{"formula": "Ag15CuGa8B8O32", "sg": "I-4", "xc": "r2SCANh", "bandgap calculated with spin–orbit coupling (SOC) [eV]": 0.58, "crystal density [g/cm^3]": 6.65, "energy relative to the most stable decomposition products [meV per atom]": 90}
{"formula": "Ir2SnTe", "sg": "Pmmn", "xc": "r²SCAN", "bulk modulus B0 [GPa]": 166}
{"formula": "MoB2", "sg": "R-3m", "case": "(10-11) surface", "xc": "r²SCAN", "work function φ [eV]": 4.36}
{"formula": "Gd2UO6", "sg": "P-3m1", "xc": "r²SCAN", "bulk modulus B0 [GPa]": 174}
{"formula": "alpha-aluminum oxide", "case": "ion: O, by: vacancy, directions: 3", "xc": "r2SCAN (on a learned potential's structures, which DFT didn't relax again where its forces were small, with any size correction from that potential's own relaxations)", "oxygen vacancy migration energy for three-dimensional diffusion [eV]": 1.87}
{"formula": "La4Cu2O", "sg": "I4/mmm", "xc": "r2SCAN+rVV10", "crystal density [g/cm^3]": 6.59, "energy relative to the most stable decomposition products [meV per atom]": 50, "energy of cohesion [eV atom⁻¹]": 4.94, "density of states at the Fermi level [per eV per atom]": 0.84}
{"formula": "Co2NiSn3", "sg": "Cmmm", "case": "(110) surface", "xc": "r²SCAN", "specific surface energy [J m⁻²]": 1.10}
{"formula": "La6Cu7Sb8", "sg": "R3", "case": "(4-3-11) surface", "xc": "r²SCAN", "specific surface energy [J m⁻²]": 0.92}
{"formula": "Zn4PS2Br", "sg": "I-42m", "xc": "r²SCAN", "crystal density [g/cm^3]": 4.27, "energy relative to the most stable decomposition products [meV per atom]": 20, "energy of cohesion [eV atom⁻¹]": 2.81}
{"formula": "Tl2SrTe2", "sg": "R-3m", "xc": "optB86b-vdW", "net spin moment [μB per atom]": 0.00}
{"formula": "BaHg(110) surface", "sg": "Pm-3m", "xc": "r²SCAN", "specific surface energy [J m⁻²]": 0.46}
{"formula": "VO(AsO4)", "sg": "Pnma", "case": "S on As's site", "xc": "the study of a defect in HSE06 (on r2SCAN's structures)", "donor level below the CBM (HSE06) [eV]": 1.24, "HSE06 trap depth of the deepest defect level, relative to the nearest band edge [eV]": 1.24}
{"formula": "Zr5Nb3N8", "sg": "Im-3m", "xc": "r²SCAN", "bulk modulus B0 [GPa]": 284}
{"formula": "V5O9", "sg": "C2/c", "xc": "r²SCAN", "formation energy per atom [eV atom⁻¹]": -2.63, "observed": "V5O9 (P-1): formation enthalpy = -3393 kJ/mol (powder, 298.15 K, combustion calorimetry)"}
{"formula": "TiFeOs2Al2", "sg": "Cmmm", "xc": "r²SCAN", "max. atomic moment [μB]": 2.28, "magnetization [T]": 0.00, "absolute value of the spin polarization at EF [%]": 0.00, "energy by which FM order is favored over the best competing order [meV per magnetic atom]": -27}
{"formula": "Fe2Co3Si", "sg": "P-3m1", "xc": "r²SCAN", "formation energy per atom [eV atom⁻¹]": -0.34}